DFT results

r2SCAN run on tetragonal BiInO3 (I4/m) finished: volume = 17.3 Å³/atom; vs experimental value: BiInO3 (Pna21): volume = 13.99 Å³/atom (diffraction)
r2SCAN run on tetragonal Rh2FeGa (I4/mmm) finished: volume = 13.4 Å³/atom
r2SCAN run on cubic Sr4Zn3Si20 (Pm-3n) finished: volume = 20.4 Å³/atom
r2SCAN+rVV10 run on Sr4MgSiTe2Se (P63/mmc) finished: volume = 32.1 Å³/atom
r2SCAN+U run on cubic Li3Co2Fe3O8 (Im-3m) finished: volume = 9.3 Å³/atom
r2SCAN+rVV10 run on hexagonal GeTaSe2 (P-6m2) finished: volume = 21.8 Å³/atom
r2SCAN run on triclinic K2Mg[B6O7(OH)6]2·4H2O (P-1) finished: volume = 9.1 Å³/atom
r2SCAN run on orthorhombic BiHf7Zr8O32 (Cmm2), no spin finished: volume = 11.4 Å³/atom
r2SCAN+U run on hexagonal SrNiO3 (P63/mmc) finished: volume = 11.9 Å³/atom
HSE06 run on triclinic SrMn3InAl7Te16 (P1) finished: volume = 33.7 Å³/atom
PBEsol run on cubic Hf3Re3N (Fd-3m) finished: volume = 15.7 Å³/atom
r2SCAN run on Ba4ScHfTa2O12 (R-3m) finished: volume = 14.1 Å³/atom
r2SCAN run on tetragonal MgPd2Sb (I4/mmm) finished: volume = 17.1 Å³/atom
r2SCAN+rVV10 run on orthorhombic LiGaSe2 (Pmc21) finished: volume = 22.9 Å³/atom; vs experimental value: LiGaSe2 (Pna21): volume = 22.98 Å³/atom (diffraction)
HSEsol run on monoclinic LiSr8Co14RuO32 (Pm) finished: volume = 10.8 Å³/atom
r2SCAN+rVV10 run on trigonal B4AsP3 (P3m1) finished: volume = 12.1 Å³/atom